Calculated properties

When a sheet of ScSb3Se4Te2 is calculated with HSE06, the calculated largest E_g near the Fermi energy is 1.327 eV and the calculated energy gap between occupied and unoccupied states is 1.327 eV.
We ran r2SCAN on the point defect Pb_V in Cs₂VBr₆ (space group No. 225) (1 in 4) (remark: doubtful) and found that its calculated largest E_g near the Fermi energy is 0.501 eV.
When Ga substituting for Co in CoB2O4 (space group C2/c) (12.5% Ga) is calculated with HSE06 (remark: not the ground state; doubtful), the calculated largest E_g near the Fermi energy is 1.079 eV.
We ran DD-RSH-CAM on ZnIn2SSe3 (space group P1) and found that its calculated largest E_g near the Fermi energy is 2.391 eV and its calculated energy gap between occupied and unoccupied states is 2.391 eV.
When a neutral Se vacancy (site 2 of 4) in ZnSe (space group R3m) (32-atom cell) is calculated with DD-r2SCANH, the calculated largest E_g near the Fermi energy is 2.488 eV and the calculated energy gap between occupied and unoccupied states is 2.488 eV. Experiment gives undoped ZnSe (zincblende, F-43m) a band gap of 2.7 eV (298 K).
We ran HSE06 on the point defect Sc_Lu× in YLuSc₂O₆ (space group No. 146) (40-atom cell) and found that its calculated largest E_g near the Fermi energy is 6.221 eV and its calculated energy gap between occupied and unoccupied states is 6.221 eV.
When the point defect Lu_Mg in MgO₂ (space group No. 205) (1 in 16) is calculated with DD-r2SCANH, the calculated largest E_g near the Fermi energy is 5.884 eV, the calculated energy gap between occupied and unoccupied states is 0.000 eV, the net spin magnetisation per cell is 1 Bohr magnetons and the max. atomic spin moment m_s is 0.088 Bohr magnetons. When MgO2 (Pa-3) is measured, the optical gap is 4.41 eV (nanostructure, UV-Vis absorption).
When MgMoN2 (space group P63/mmc) is calculated with LDA, the calculated largest E_g near the Fermi energy is 0.739 eV and the calculated energy gap between occupied and unoccupied states is 0.739 eV.
We ran MS-PBEl on the point defect S_Te in Na₃TeF (space group No. 221) (1 in 8) and found that its calculated largest E_g near the Fermi energy is 3.037 eV and its calculated energy gap between occupied and unoccupied states is 3.037 eV.
When the point defect Ta_Ge in rutile GeO₂ (space group No. 136) (1 in 8) is calculated with LDA (remark: doubtful: the moment doesn't fit the electron count, so bands are partly filled on this k-mesh), the calculated largest E_g near the Fermi energy is 1.608 eV and the calculated energy gap between occupied and unoccupied states is 0.000 eV. Experiment gives undoped GeO2 (rutile, P42/mnm) a band gap of 4.68 eV (10 K, optical absorption).
We ran HSE06 on a neutral F vacancy in Mn2SnF6 (space group P-31m) (27-atom cell) and found that its calculated largest E_g near the Fermi energy is 1.785 eV, its calculated energy gap between occupied and unoccupied states is 1.632 eV, its net spin magnetisation per cell is 29 Bohr magnetons and its max. atomic spin moment m_s is 4.438 Bohr magnetons.
When Na4FeO3 (space group Cc) is calculated with HSE06, the calculated largest E_g near the Fermi energy is 1.744 eV, the calculated energy gap between occupied and unoccupied states is 1.744 eV and the max. atomic spin moment m_s is 3.396 Bohr magnetons.
When wurtzite MgSe is calculated with LDA, the calculated largest E_g near the Fermi energy is 2.513 eV and the calculated energy gap between occupied and unoccupied states is 2.513 eV. Experiment gives MgSe (zincblende, F-43m) a band gap of 4.0 eV.
When the point defect Ga_In× in InGa₄Al₃N₈ (space group No. 6) (64-atom cell) is calculated with DD-RSH-CAM, the calculated largest E_g near the Fermi energy is 3.967 eV and the calculated energy gap between occupied and unoccupied states is 3.967 eV.
We ran HISS on In₂Ga₃P₄Sb (space group No. 1) and found that its calculated largest E_g near the Fermi energy is 0.725 eV and its calculated energy gap between occupied and unoccupied states is 0.725 eV.
When the point defect Cd_In in Cs₂KInCl₆ (space group No. 225) (1 in 4) is calculated with HSE12s, the calculated largest E_g near the Fermi energy is 4.895 eV, the calculated energy gap between occupied and unoccupied states is 0.000 eV, the net spin magnetisation per cell is 1 Bohr magnetons and the max. atomic spin moment m_s is 0.142 Bohr magnetons.
We ran r2SCAN+rVV10 on V substituting for Si in HfSiO4 (space group I41/amd) (1 in 8) and found that its calculated largest E_g near the Fermi energy is 2.963 eV and its calculated energy gap between occupied and unoccupied states is 0.408 eV. In experiments on undoped HfSiO4 (amorphous), the band gap is 6.0 eV.
We ran HISS on the point defect Csᵢ× in CsC₂O₂ (space group No. 12) (40-atom cell) and found that its calculated largest E_g near the Fermi energy is 2.358 eV, its calculated energy gap between occupied and unoccupied states is 1.313 eV, its net spin magnetisation per cell is 1 Bohr magnetons and its max. atomic spin moment m_s is 0.065 Bohr magnetons.
We ran DD-r2SCANH on a neutral O interstitial in KTe3O6F (space group R-3) (44-atom cell) and found that its calculated largest E_g near the Fermi energy is 4.940 eV and its calculated energy gap between occupied and unoccupied states is 4.940 eV.
When the point defect Ti_Sc in LiSc₂RuO₆ (space group No. 14) (1 in 8) is calculated with HSEsol (remark: not the ground state; doubtful), the calculated largest E_g near the Fermi energy is 1.101 eV.
We ran r2SCAN on the point defect V_Tl× in MgTlF₃ fluoroperovskite (40-atom cell) and found that its calculated largest E_g near the Fermi energy is 4.870 eV and its calculated energy gap between occupied and unoccupied states is 0.000 eV.
We ran PBEsol+D3(BJ) on RbMg4Bi3 (space group P4/mmm) and found that its calculated largest E_g near the Fermi energy is 0.390 eV and its calculated energy gap between occupied and unoccupied states is 0.390 eV.
We ran TPSS on Mg substituting for Se in trigonal Se (space group P3121) (5.56% Mg) and found that its calculated largest E_g near the Fermi energy is 0.509 eV and its calculated energy gap between occupied and unoccupied states is 0.509 eV. As measured, undoped Se (hexagonal, P3121) has a band gap of 1.74 eV (300 K).
When the point defect Se_Mg in cubic Mg₂Si (1 in 16) is calculated with CAM-B3LYP (remark: doubtful), the calculated largest E_g near the Fermi energy is 2.119 eV and the calculated energy gap between occupied and unoccupied states is 2.119 eV. As measured, undoped Mg2Si (antifluorite, Fm-3m) has a band gap of 0.77 eV (0 K, indirect).